When B1 lead telluride is calculated with BEEF-vdW, the longitudinal speed of sound is 2.95 km/s, the transverse speed of sound is 1.72 km/s and the Debye temperature is 164 K. In experiments on it, the longitudinal speed of sound is 2807 m/s, the transverse speed of sound is 1600 m/s (NaCl type) and the Debye temperature is 130 K (calorimetric, average over 20-260 K).
When SrAuSi3 in I4mm is calculated with rev-vdW-DF2, the longitudinal speed of sound is 4.72 km/s, the transverse speed of sound is 2.55 km/s and the Debye temperature is 314 K. Measurements on SrAuSi3 (I4mm) find a Debye temperature of 410 K (polycrystal, calorimetric, low-temperature specific heat).
When DyCuGe (dysprosium copper germanide) in #186 is calculated with vdW-DF3-opt2, the longitudinal speed of sound is 4.43 km/s, the transverse speed of sound is 2.59 km/s and the Debye temperature is 320 K.
We ran r²SCAN+D3 on La₃Se₄ (lanthanum selenide) in #220 and found that its longitudinal speed of sound is 4.07 km/s, its transverse speed of sound is 2.05 km/s and its Debye temperature is 230 K. Measurements on it find a Debye temperature of 195 K (calorimetric).
When silver is calculated with rVV10, the longitudinal speed of sound is 3.60 km/s, the transverse speed of sound is 1.64 km/s and the Debye temperature is 206 K. When it is measured, the longitudinal speed of sound is 3.65 km/s (polycrystal, 295 K), the transverse speed of sound is 1610 m/s (298 K) and the Debye temperature is 226 K (from elastic constants, T to 0 K).
We ran vdW-DF2 on CrB-type niobium monoboride and found that its longitudinal speed of sound is 8.07 km/s, its transverse speed of sound is 4.92 km/s and its Debye temperature is 707 K. In experiments on it, the Debye temperature is 566 K (calorimetric, traces of Nb3B2, low-temperature specific heat).
When cubic strontium fluoride is calculated with r²SCAN+rVV10, the longitudinal speed of sound is 5.37 km/s, the transverse speed of sound is 2.88 km/s and the Debye temperature is 380 K. Experiment gives it a longitudinal speed of sound of 5.248 km/s (fluorite, 295 K, Hill average of single-crystal constants, ultrasonic pulse), a transverse speed of sound of 2.857 km/s (fluorite, 298 K, Hill average of single-crystal constants, ultrasonic pulse) and a Debye temperature of 382 K (fluorite, low-temperature limit).
We ran vdW-DF3-opt2 on PbTaSe₂ (lead tantalum selenide) in #187 and found that its longitudinal speed of sound is 3.18 km/s, its transverse speed of sound is 1.53 km/s and its Debye temperature is 154 K. In experiments on it, the Debye temperature is 161 K (from the low-temperature heat capacity, on a single crystal).
We ran DFT (LDA) on NdAlGe (neodymium aluminum germanide) in #109 and found that its longitudinal speed of sound is 5.19 km/s, its transverse speed of sound is 3.10 km/s and its Debye temperature is 369 K.
When Mn2SiO4 in Pnma is calculated with BLYP, the longitudinal speed of sound is 5.94 km/s, the transverse speed of sound is 2.49 km/s and the Debye temperature is 348 K. Measurements on Mn2SiO4 (Pnma) find a longitudinal speed of sound of 6.988 km/s (olivine, single crystal, 298 K, Hill average of single-crystal constants, resonance), a transverse speed of sound of 3.636 km/s (olivine, single crystal, 298 K, Hill average of single-crystal constants, resonance) and a Debye temperature of 535.2 K (olivine, single crystal, 298 K, from elastic constants, Hill average of single-crystal constants, resonance).
When Ba2YCu3O7 in Pmmm is calculated with revPBE+D3, the longitudinal speed of sound is 5.52 km/s, the transverse speed of sound is 3.03 km/s and the Debye temperature is 420 K. When it is measured, the longitudinal speed of sound is 4.2 km/s (ceramic, 300 K), the transverse speed of sound is 2.6 km/s (ceramic, 300 K) and the Debye temperature is 380 K (p-type).
We ran optB86b-vdW on Magnéli phase tetravanadium heptoxide and found that its longitudinal speed of sound is 8.31 km/s, its transverse speed of sound is 4.31 km/s and its Debye temperature is 664 K. In experiments on it, the Debye temperature is 729 K.
When galena (lead sulfide) is calculated with DFT-r2SCAN, the longitudinal speed of sound is 3.67 km/s, the transverse speed of sound is 2.08 km/s and the Debye temperature is 223 K. Experimentally, it has a longitudinal speed of sound of 3460 m/s, or 3.46 km/s (NaCl type), a transverse speed of sound of 1910 m/s (NaCl type) and a Debye temperature of 227 K (cubic, single crystal).
When hcp technetium in #194 is calculated with optB88-vdW, the longitudinal speed of sound is 6.54 km/s, the transverse speed of sound is 3.48 km/s and the Debye temperature is 474 K. In experiments on it, the longitudinal speed of sound is 6220 m/s (hcp, polycrystal, 298 K), the transverse speed of sound is 3270 m/s (hcp, polycrystal, 298 K) and the Debye temperature is 411 K (A3).
We ran DFT-r2SCAN on θ-Fe₄Al₁₃ and found that its longitudinal speed of sound is 7.80 km/s, its transverse speed of sound is 4.65 km/s and its Debye temperature is 633 K.
We ran revPBE on Ce₃Pd₃Bi₄ intermetallic in #220 and found that its longitudinal speed of sound is 3.24 km/s, its transverse speed of sound is 1.71 km/s and its Debye temperature is 192 K.